With r2SCAN0, we obtain for FeHoO₃ (Pnma) (remark: 4f levels left out) a theoretical bandgap of 5.1 eV. Measurements on FeHoO3 (Pnma) find a band gap of 2.07 eV (orthorhombic GdFeO3-type perovskite, powder, 300 K, UV-Vis-NIR absorption).

Calculations on monoclinic Cu₂GeS₃ (Cc) (geometry optimized with r2SCAN) with CAM-B3LYP yield a theoretical bandgap of 3.8 eV. In experiments on it, the band gap is 1.65 eV (powder, 295 K, quantum-efficiency edge).

With BLYP, we obtain for Fe₂LuO₄ (R3̄m) a theoretical bandgap of 0.0 eV. Measurements on Fe2LuO4 (R-3m) find an optical gap of 0.5 eV (roughly, the onset of charge transfer from Fe²⁺ to Fe³⁺, at an unstated temperature, from optical transmittance, on a single crystal).

With G0W0@HSE06, we obtain for orthorhombic perovskite NbAgO₃ (Pbcm) (geometry optimized with r2SCAN) a theoretical bandgap of 3.6 eV. In the lab, it shows an optical gap of 2.8 eV (roughly, at an unstated temperature, by optical absorption, on a polycrystal).

Calculations on trigonal Te (P3121) (on the r2SCAN+rVV10 structure) with r2SCANh yield a theoretical bandgap of 0.7 eV. In experiments on it, the band gap is 0.32 eV (trigonal, quoted from earlier literature).

With HSE06 hybrid DFT, we obtain for zinc-blende InP a theoretical bandgap of 1.4 eV. In experiments on InP (F-43m), the band gap is 1.34 eV (298 K).

With optB86b-vdW, we obtain for TaCl₃ (C2/m) a theoretical bandgap of 0.2 eV.

With HISS, we obtain for ZnErCsTe₃ (Cmcm) (r2SCAN+rVV10 optimized structure) (remark: 4f levels left out) a theoretical bandgap of 2.3 eV. Measurements on ZnErCsTe3 (Cmcm) find a band gap of 2.12 eV (approximate value).

With DD-r2SCANH with spin-orbit coupling, we obtain for delafossite InAgO₂ (R3̄m) (geometry optimized with r2SCAN) a theoretical bandgap of 2.2 eV. Experiment gives it a band gap of 2.0 eV.

With G0W0@r2SCAN, we obtain for tetragonal BiOCl (r2SCAN+rVV10 optimized structure) a theoretical bandgap of 4.0 eV. As measured, BiOCl (P4/nmm) has an optical gap of 3.36 eV (at an unstated temperature, by diffuse reflectance, on a powder of 21 nm crystallites).

Calculations on γ-Si₃N₄ (Fd3̄m) with HSE06 hybrid DFT yield a theoretical bandgap of 4.8 eV. In the lab, Si3N4 (Fd-3m) shows a band gap of 4.8 eV (c (cubic)).

Calculations on berthierite (FeSb₂S₄) with PBE0 yield a theoretical bandgap of 2.6 eV.